Calculated properties

[MS1] MgSc2Hf (P4/mmm): cell volume per atom = 23 Å³/atom
[PET-MAD-S 1.6 (machine-learned potential)] Sr₂SiN₂F₂ (P3̄m1): cell volume per atom = 19 Å³/atom
[GAM] chalcopyrite MgSiN2 (I-42d), +3% uniaxial strain along [110]: cell volume per atom = 11 Å³/atom
[r2SCAN] Ba₅Sb₂OSe (P4/mmm): cell volume per atom = 37 Å³/atom
[PET-OMAD-S+D3(BJ) (machine-learned potential)] ZrSn₂S₃Se₃ (P3m1): cell volume per atom = 22 Å³/atom
[vdW-DF2] ZrZn₂Si (P4/mmm): cell volume per atom = 18 Å³/atom
[HSE06] K₂ThSb₂ (P3̄m1): cell volume per atom = 38 Å³/atom
[GFN1-xTB (tight binding)] Co₃Si (P6₃/mmc), -2.4% [0001] uniaxial strain: cell volume per atom = 10 Å³/atom
[HSE06] CrB-type manganese monoboride (remark: doubtful): cell volume per atom = 9 Å³/atom; vs experiment: MnB (Pnma): volume = 8.58 Å³/atom (diffraction)
[PBEsol] LaNaOSe (P4/nmm): cell volume per atom = 21 Å³/atom
[PBEsol] MoPt4 (I4/m): cell volume per atom = 15 Å³/atom
[r2SCAN] Zr₅Ga (P4/mmm): cell volume per atom = 22 Å³/atom
[PBEsol] Y₂VIr₃ (R3̄m): cell volume per atom = 17 Å³/atom
[r2SCAN-L] MgSnCl₆ (R3̄): cell volume per atom = 23 Å³/atom
[r2SCAN] Ca₂MgNSb (P4/mmm): cell volume per atom = 21 Å³/atom
[PBEsol] TiZn₃ (P6₃/mmc): cell volume per atom = 14 Å³/atom; vs experiment: TiZn3 (Pm-3m): volume = 15.20 Å³/atom (diffraction)